{"formula": "Cu3AsSe3S", "sg": "R3m", "case": "at 4 GPa", "xc": "HSE12s", "calculated bandgap energy [eV]": 0.00}
{"formula": "BaIrPdO6", "sg": "P312", "case": "-1.6% biaxial strain in the (0001) plane", "xc": "GGA-PBEsol", "spin polarisation of the electronic states near the Fermi level [%]": 7.24, "largest local magnetic moment (spin contribution) [Bohr magnetons]": 1.042, "strain energy per atom [meV atom⁻¹]": 4.171, "mean biaxial stress (tension positive) [GPa]": -3.048}
{"formula": "Mg2ZnC3N6", "sg": "C2/m", "xc": "r²SCAN", "mass per unit volume [g cm⁻³]": 3.016, "mean distance to the closest neighbouring atom [Å]": 1.466, "unit-cell edge length a [Å]": 5.625, "unit cell dimension b [Å]": 9.743, "lattice constant c [Å]": 5.058, "β (conventional cell) [degrees]": 111.6}
{"formula": "TiCrRu5Ir", "sg": "Amm2", "case": "at 4 GPa", "xc": "PBEsol+DMFT", "largest long-lived d-shell local moment in the paramagnetic state [Bohr magnetons]": 0.263, "largest instantaneous d-shell moment m_inst [Bohr magnetons]": 2.071, "QP mass enhancement": 1.210}
{"formula": "Al4P2AsSb", "sg": "Amm2", "case": "+1.5% biaxial strain in the (001) plane, other dimensions held", "xc": "PET-OMAD-S (machine-learned potential)", "strain energy per atom [meV atom⁻¹]": 4.833, "mean biaxial stress (tension positive) [GPa]": 2.178}
{"formula": "CaPd3ZnAl", "sg": "P2/m", "xc": "r²SCAN", "first-shell ⟨d⟩ at the Pd site [Å]": 2.827}
{"formula": "LaSeO3F", "sg": "P-1", "case": "-1.5% uniaxial strain along [001]", "xc": "r²SCAN", "strain energy per atom [meV atom⁻¹]": 1.919, "longitudinal stress in uniaxial tension (+) or compression (−) [GPa]": -2.119}
{"formula": "BaNi2P4", "sg": "Immm", "xc": "r2SCAN+SOC", "atomic volume [Å^3/atom]": 17.6}
{"formula": "Cd3ZnS2Te2", "sg": "P3m1", "case": "at 6 GPa", "xc": "HSE", "atomic volume [Å^3/atom]": 26.0}
{"formula": "In3Al2P4Sb", "sg": "R3m", "case": "+4.5% biaxial strain in the (0001) plane, other dimensions held", "xc": "GGA-PBEsol", "density of states within about 0.2 eV of the Fermi energy [states/eV per atom]": 0.036, "strain energy per atom [meV atom⁻¹]": 43.16, "mean biaxial stress (tension positive) [GPa]": 5.639}
{"formula": "ZrMoN", "sg": "P4/nmm", "case": "at 16 GPa", "xc": "PBEsol+DMFT", "calculated bandgap energy [eV]": 0.00}
{"formula": "NbIrZn", "sg": "P-62m", "xc": "SG4", "density of states within about 0.2 eV of the Fermi energy [states/eV per atom]": 0.827}
{"formula": "MgSc3Pd2", "sg": "P4/mmm", "xc": "optB88-vdW", "atomic volume [Å^3/atom]": 19.4}
{"formula": "LiRuF6", "sg": "P312", "case": "+2.4% biaxial strain in the (0001) plane", "xc": "MS2", "largest local magnetic moment (spin contribution) [Bohr magnetons]": 2.124}
{"formula": "HfFe2Pd9", "sg": "P-3m1", "xc": "optB88-vdW", "remark": "not the ground state; doubtful: it includes the strain energy of another functional's geometry", "heat of formation [eV atom⁻¹]": -0.33}
{"formula": "Al2BP3", "sg": "P3m1", "case": "+1% uniaxial strain along [0001]", "xc": "PET-OMat-S (machine-learned potential)", "κ_l,avg (300 K) [W/m·K]": 29.52, "in-plane (⊥ c) lattice thermal conductivity at room temperature [W/m·K]": 28.38, "lattice contribution to the c-axis thermal conductivity at room temperature [W/m·K]": 31.81, "isotropic average of the lattice thermal conductivity tensor at room temperature in the absence of isotopic disorder [W/m·K]": 29.62}
{"formula": "SnPbGe3Si3", "sg": "Pm", "case": "+1% biaxial strain in the (001) plane", "xc": "HSE", "density of states within about 0.2 eV of the Fermi energy [states/eV per atom]": 0.018, "strain energy per atom [meV atom⁻¹]": 2.321, "mean biaxial stress (tension positive) [GPa]": 1.479}
{"formula": "MgAl2SeS2Te", "sg": "P1", "xc": "GGA-PBEsol", "remark": "doubtful", "directionally averaged hole effective mass (harmonic mean) [mₑ]": 0.909}
{"formula": "Mo3N", "sg": "P6_322", "xc": "r²SCAN", "density of states within about 0.2 eV of the Fermi energy [states/eV per atom]": 0.643}
{"formula": "Nb2Pt", "sg": "I4/mcm", "case": "at 3 GPa", "xc": "PET-MAD-S 1.6 (machine-learned potential)", "softest optical mode frequency at q = 0 (negative if unstable) [cm⁻¹]": 89.79}
{"formula": "PtAuAl2", "sg": "Fm-3m", "xc": "HSE", "remark": "doubtful: it includes the strain energy of another functional's geometry", "heat of formation [eV atom⁻¹]": -0.69}
{"formula": "SrCaTi2O6", "sg": "Pmc2_1", "xc": "r²SCAN", "heat of formation [eV atom⁻¹]": -3.44}
{"formula": "AlNb2B6", "sg": "P6/mmm", "xc": "HSE", "atomic volume [Å^3/atom]": 8.8}
{"formula": "SnTe", "sg": "Pnma", "case": "-3% biaxial strain in the (100) plane", "xc": "r2SCAN+rVV10", "d_max from Te to its first coordination shell [Å]": 2.973, "out-of-plane strain ε_⊥ for the (100) orientation [%]": 0.923}
{"formula": "CsLiS", "sg": "R-3m", "xc": "PET-OMAD-S (machine-learned potential)", "atomic volume [Å^3/atom]": 31.2}
{"formula": "HfGa2Al3", "sg": "P-4m2", "xc": "HISS", "softest optical mode frequency at q = 0 (negative if unstable) [cm⁻¹]": 94.24}
{"formula": "LN-type ZnSnO3", "case": "+2% biaxial strain in the (11-20) plane", "xc": "rigid-ion Morse (force field)", "strain energy per atom [meV atom⁻¹]": 8.900, "mean biaxial stress (tension positive) [GPa]": 6.284}
{"formula": "Na2Pb2S3", "sg": "C2/m", "case": "+1.5% uniaxial strain along [001], other dimensions held", "xc": "HSE", "calculated bandgap energy [eV]": 1.94}
{"formula": "rock-salt ZrN", "sg": "Fm-3m", "xc": "AM05", "atomic volume [Å^3/atom]": 11.8, "measured": "volume 11.99 Å³/atom (diffraction)"}
{"formula": "Zr2VAl3", "sg": "R-3m", "xc": "HSE", "remark": "without LO-TO splitting", "ω_max(Γ) [cm⁻¹]": 456}
{"formula": "MnFe5P", "sg": "P4/mmm", "xc": "PET-OMat-S (machine-learned potential)", "heat of formation [eV atom⁻¹]": -0.08}
{"formula": "Sr2Cu2HfSe5", "sg": "C2/m", "xc": "r²SCAN", "remark": "doubtful: the gap is so narrow that the bands may be inverted", "average electron effective mass [mₑ]": 0.38}